1. LaSiAl3 (I4mm): PBEsol DOS near EF (about ±0.2 eV) 0.425 states/eV per atom, GH 31.00 GPa, E_VRH 82.45 GPa, C11 107.7 GPa, C12 66.88 GPa, C13 60.60 GPa
2. In5PAs4 (I-4m2), +1.2% biaxial strain in the (001) plane: HSE06 computed smallest valence-to-conduction band gap at the same k-point 0.382 eV
3. Ca2AuBi (Fm-3m), biaxially strained by -2.25% in the (001) plane: HSE06 strain energy 9.595 meV/atom, mean in-plane stress (negative in compression) -2.548 GPa
4. CaRu2C2 (Fddd): HSE06 computed energy gap 0.00 eV
5. MgLa3Y2 (P4/mmm), ε_[110] = +1.5%, uniaxial: optB88-vdW volume 33.2 Å^3/atom
6. ZrPtS2Se2 (P3m1), in the unit cell of TiPtS2Se2: r²SCAN+D3(BJ) mean NN distance 2.493 Å, mean distance between the zirconium site and the 6 closest atoms 2.589 Å
7. Pd2Ni2GeSi (P4mm): PBEsol+DMFT largest screened d-shell local moment in the paramagnetic phase 0.012 μB, maximum equal-time d-shell moment 0.962 μB, mass enhancement factor 1.113
8. Sc4InGeC2 (P-6m2): r2SCAN a-axis lattice constant 3.333 Å, c 14.64 Å, density ρ 4.614 g/cm3, mean NN distance 2.487 Å
9. Au2AgIn (I4/mmm): r2SCAN computed energy gap 0.00 eV
10. 3R-tungsten(IV) sulfide (R3m): rVV10 volume 18.6 Å^3/atom; vs measured: volume = 17.74 Å³/atom (diffraction)
11. cubic antiperovskite Sr3SiO: r²SCAN+D3(BJ) volume 25.3 Å^3/atom; vs measured: Sr3SiO (Pnma): volume = 25.54 Å³/atom (diffraction)
12. RbKH2Cl4 (I422): PET-OMat-S+D3(BJ) (machine-learned potential) incompressibility 16 GPa
13. MgCu2In2S5 (Cm), biaxially strained by +1.5% in the (010) plane: r2SCAN volume 21.9 Å^3/atom
14. MnCo2Al3 (Cmmm): PBEsol+SOC (remark: not the ground state) DOS near EF (about ±0.4 eV) 0.858 states/eV per atom, largest local spin magnetic moment μ_spin 2.050 μB, maximum absolute local orbital moment 0.056 μB
15. Pb6S5 (C2/m), biaxially strained by +1% in the (001) plane: r2SCAN a-axis lattice constant 7.252 Å, b 12.58 Å, c 7.170 Å, density ρ 7.569 g/cm3, mean NN distance 2.951 Å, d_min(S–first shell) 2.947 Å
16. Ag2CdSnS3Se (Cm): HISS electron band mass 0.18 m0